Calculations on NbMnB$_{4}$ in Pmmm with LDA (VWN) yield a magnetic moment per atom of 0.00 μ_B/atom.
With DFT-LDA, we obtain for Na$_{2}$Mn$_{2}$AsSb in P4mm (biaxially strained by -0.75% in the (001) plane) a magnetic moment per atom of 0.00 μ_B/atom.
With DFT (PBEsol), we obtain for Ba$_{2}$RuTaO$_{6}$ in P4/mmm a magnetic moment per atom of 0.10 μ_B/atom.
With LAK, we obtain for CrNbO4 in Cmmm (on the lattice of TiNbO4) a magnetic moment per atom of 0.50 μ_B/atom.
Calculations on tetragonal Pb2HfRuO6 (lead hafnium ruthenium oxide) in I4/m, tetragonal ((110)-plane biaxial strain: +1.2%) with DFT (PBE) yield a magnetic moment per atom of 0.20 μ_B/atom.
With PBEsol0, we obtain for FeScO$_{3}$ in R32 a magnetic moment per atom of 0.00 μ_B/atom.
Calculations on AgV$_{5}$O$_{8}$ in Pmna with PBE+U yield a magnetic moment per atom of 0.71 μ_B/atom.
With DFT-LDA, we obtain for antiperovskite Fe$_{3}$GaC (FM state) a magnetic moment per atom of 0.63 μ_B/atom.
With PW91, we obtain for MnPtPdNi in Pmmm a magnetic moment per atom of 1.25 μ_B/atom.
With revPBE, we obtain for MnFePtNi in Pmmm (biaxially strained by -1% in the (100) plane) (remark: not the ground state) a magnetic moment per atom of 1.55 μ_B/atom.
Calculations on Sr2LuNi3O7 in Pmm2 with r2SCAN meta-GGA yield a magnetic moment per atom of 0.32 μ_B/atom.
Calculations on LiFeNbO$_{4}$ in Imma (FM state) with DFT (PBE) yield a magnetic moment per atom of 0.57 μ_B/atom.
Calculations on Ti$_{2}$ScAlO$_{6}$ in P4/mmm with r2SCAN meta-GGA yield a magnetic moment per atom of 0.20 μ_B/atom.
With DFT (PBEsol), we obtain for BaFe$_{2}$HfO$_{6}$ in P4/mmm (remark: doubtful) a magnetic moment per atom of 0.41 μ_B/atom.
Calculations on TiCrCo$_{4}$ in F$\bar{4}$3m ((001) biaxial strain, ε$_{∥}$ = -2.25%, ε$_{⊥}$ = 0) with DFT (PBEsol) yield a magnetic moment per atom of 0.99 μ_B/atom.
With DFT (PBEsol), we obtain for K$_{6}$MnTe$_{4}$ in P6$_{3}$mc (↑↓↑↓ spin stacking of (0001) planes) a magnetic moment per atom of 0.00 μ_B/atom.
Calculations on CoNi$_{2}$Cu in R3m (uniaxial [11$\bar{2}$0] strain of -1.2%) with DFT (PBEsol) yield a magnetic moment per atom of 0.69 μ_B/atom.
With DFT (PBEsol), we obtain for PtNiAu$_{2}$ in P2/m (at the lattice parameters of PtPdAu$_{2}$) a magnetic moment per atom of 0.09 μ_B/atom.
Calculations on Fe3B in Cmcm (on the lattice of Re3B) with DFT (PBE) yield a magnetic moment per atom of 1.86 μ_B/atom.
Calculations on Fe$_{3}$Ni$_{2}$ in Fmmm (biaxially strained by +1% in the (001) plane) with LDA (VWN) yield a magnetic moment per atom of 1.59 μ_B/atom. When unstrained Fe0.6Ni0.4 (alloy, Fm-3m) is measured, the saturation moment per atom is 1.78 μB (magnetisation).
With AM05, we obtain for MnB2 in P6/mmm (+2.25% biaxial strain in the (0001) plane, other dimensions held) a magnetic moment per atom of 0.00 μ_B/atom. In the lab, unstrained MnB2 (AlB2 type, P6/mmm) shows a saturation moment per atom of 0.0833 μB (bulk magnetic measurements).
With DFT (PBE), we obtain for Ti4CrFe2Ir in R3m a magnetic moment per atom of 0.05 μ_B/atom.
With optB88-vdW, we obtain for FeCo4Ni in P3m1 (+0.5% biaxial strain in the (0001) plane) a magnetic moment per atom of 1.57 μ_B/atom.
Calculations on Na$_{6}$Cr$_{7}$O$_{14}$ in R$\bar{3}$ with PBE+U yield a magnetic moment per atom of 0.74 μ_B/atom.
With DFT (PBEsol), we obtain for La$_{2}$Co$_{2}$AlAs in P4mm a magnetic moment per atom of 0.15 μ_B/atom.
Calculations on L10 CoPd with DFT (PBE) yield a magnetic moment per atom of 1.13 μ_B/atom. Experimentally, CoPd (alloy, Fm-3m) has a saturation moment per atom of 1.165 μB (magnetic induction).
With LDA+U, we obtain for Cs$_{2}$NaFeF$_{6}$ in Fm$\bar{3}$m a magnetic moment per atom of 0.50 μ_B/atom.
Calculations on Ti3Mn3InSb in Amm2 (+2.4% biaxial strain in the (001) plane, other dimensions held) with optB88-vdW (remark: doubtful) yield a magnetic moment per atom of 0.56 μ_B/atom.
With DFT-LDA, we obtain for HfTi$_{2}$VS$_{8}$ in P2/m a magnetic moment per atom of 0.05 μ_B/atom.
Calculations on TiVO3 in R3c (-2.4% biaxial strain in the (11-20) plane, other dimensions held) with DFT (PBE) yield a magnetic moment per atom of 0.30 μ_B/atom.
Calculations on WNb$_{2}$Mo$_{3}$Co$_{7}$ in R3m (biaxially strained by +1.5% in the (11$\bar{2}$0) plane) with r2SCAN meta-GGA yield a magnetic moment per atom of 0.90 μ_B/atom.
With PBE+U, we obtain for Li2VSiO5 in P4/nmm a magnetic moment per atom of 0.11 μ_B/atom.